r²SCAN+rVV10 gives HgF2 (111) with a ScAlN2 (010) [wurtzite (10-10)] overlayer a W_sep of 2.54 J/m^2, a closest atomic contact across the interface of 2.00 Å and an interface dipole barrier of -2.22 eV.
r2SCAN gives the Sr/amorphous HfO2 interface (remark: a learned potential made the glass) an electrode work function (WF) after interface cleavage of 2.54 eV.
r²SCAN+rVV10 with HSE06 band edges predicts that the Pd (100)/PbTi3O7 (001) contact, fit 4 (remark: this method failed a lab check: a barrier's change between two metals on one substrate) has a Schottky barrier Φ_n of 1.29 eV and a Schottky barrier Φ_p of 2.00 eV.
r²SCAN+rVV10 predicts that CdZnTe2 (100) [zincblende (110)] with a CoF2 (100) overlayer has a W_sep of 0.592 J/m^2, a closest atomic contact across the interface of 2.08 Å and an interface dipole barrier of 0.631 eV.
r²SCAN+rVV10 with HSE06 band edges gives the MoGe2 (001)/SrS (100) contact (remark: this method failed a lab check: a barrier's change between two metals on one substrate) a Schottky barrier Φ_n of 1.09 eV and a Schottky barrier Φ_p of 2.32 eV.
r²SCAN+rVV10 gives GaAs (100) with a CaHBr (001) overlayer, fit 2 a W_sep of 0.384 J/m^2, a closest atomic contact across the interface of 3.05 Å and an interface dipole barrier of -0.0297 eV.
r²SCAN+rVV10 gives Si2Se (space group No. 63) a volume of 22.8 A^3/atom.
r²SCAN+rVV10 predicts that P63/mmc NiSb(10-11) on I41/a BaWO4(001) (remark: this method failed a lab check: work of separation) has a W_sep of 0.722 J/m^2.
r²SCAN+rVV10 with HSE06 band edges predicts that hexagonal MoTe2 (0001) with a MgGeAs2 (001) overlayer, fit 2 has a hole barrier from MgGeAs2 into MoTe2 of 0.0349 eV and an electron barrier from MoTe2 into MgGeAs2 of 0.339 eV.
r²SCAN+rVV10 predicts that Rh (001) on a Ga2O3 (010) (β-gallia structure) substrate has a vertical distance across the interface of 1.52 Å.
r2SCAN predicts that phosphorus in aluminum at 550 K has a Gibbs free energy of grain boundary segregation of -0.584 eV, a segregation energy at the most favourable site of -0.778 eV and a volume change per solute atom of -1.71 Å3.
r²SCAN+rVV10 predicts that P-6m2 WC(10-10) on R-3m KYS2(0001) (remark: this method failed a lab check: work of separation) has a W_sep of 0.450 J/m^2.
r²SCAN+rVV10 with HSE06 band edges predicts that the LaPd3 (111)/Sr3P2O8 (0001) contact (remark: this method failed a lab check: a barrier's change between two metals on one substrate) has a Schottky barrier Φ_n of 3.97 eV and a Schottky barrier Φ_p of 3.57 eV.
r2SCAN predicts that Sc2O3 (space group No. 167) has a r2SCAN work of adhesion to Ag(001) of 0.67 J/m^2, an interfacial energy with Ag(001) (r2SCAN) of 2.01 J/m^2 and a r2SCAN wetting ratio with Ag(001) of 0.33.
HSE06 + SOC predicts that GaAs0.9375Sb0.0625/Si0.125Ge0.875 on Ge(110) has a hole barrier from GaAs0.9375Sb0.0625 into Si0.125Ge0.875 of -0.382 eV, a computed energy gap of GaAs0.9375Sb0.0625 of 1.15 eV and a computed energy gap of Si0.125Ge0.875 of 0.767 eV.
r²SCAN+rVV10 predicts that monoclinic BiVO4 (11-1) with a MnF2 (100) overlayer, fit 2 has a W_sep of 0.813 J/m^2, a closest atomic contact across the interface of 2.08 Å and an interface dipole barrier of 1.47 eV.
r²SCAN+rVV10 with HSE06 band edges gives InOCl on ZrSe2 (remark: this method failed a lab check: barrier for holes) a hole barrier from ZrSe2 into InOCl of 2.69 eV.
r²SCAN+rVV10 gives ML PdS2 supported on HfTe2 a W_ad (unrelaxed) of 0.260 J/m^2, an out-of-plane spacing between the 2D layer and the electrode of 3.29 Å, a WF of the contact of 4.86 eV and a vacuum-level shift ΔE_vac upon sheet adsorption of 0.0132 eV.
r²SCAN+rVV10 gives Ge (110) with a BaTi2O5 (10-1) overlayer a W_sep of 0.969 J/m^2, a closest atomic contact across the interface of 1.87 Å and an interface dipole barrier of -0.388 eV.
r²SCAN+rVV10 with HSE06 band edges predicts that Cu2ZnGeTe4 (001) with a PdSe (001) overlayer has a hole barrier from PdSe into Cu2ZnGeTe4 of -0.478 eV and an electron barrier from Cu2ZnGeTe4 into PdSe of 0.0406 eV.
r²SCAN+rVV10 gives SnGe7Te8 (space group R3m) a mass per unit volume of 6.13 g/cc, an energy relative to competing phases of 30 meV/atom and an E_coh of 3.31 eV atom⁻¹.
r2SCAN gives PbSb2O6-type SrSb2O6 (space group P-31m) a volume of 14.5 A^3/atom. Experimentally, it has a volume of 14.35 Å³/atom (294 K, diffraction).
r²SCAN+rVV10 with HSE06 band edges gives Cs2ZrCl6 (100) with a HfO2 (010) [Pbca] overlayer a hole barrier from HfO2 into Cs2ZrCl6 of -0.274 eV and an electron barrier from Cs2ZrCl6 into HfO2 of 0.812 eV.
r²SCAN+rVV10 predicts that cubic C (100) with a NiGe (001) overlayer has a closest atomic contact across the interface of 1.91 Å and an interface dipole barrier of -1.29 eV.